Simulation summary

KMgBO3 in P213 was studied in r²SCANh, where its volume equals 13 Å³/atom. Experiment gives it a volume of 13.30 Å³/atom (295 K, diffraction).
A (101) slab of tetragonal SbTe$_{3}$ in P4/mmm was studied in r²SCAN+rVV10, where its surface energy equals 0.3 J/m2.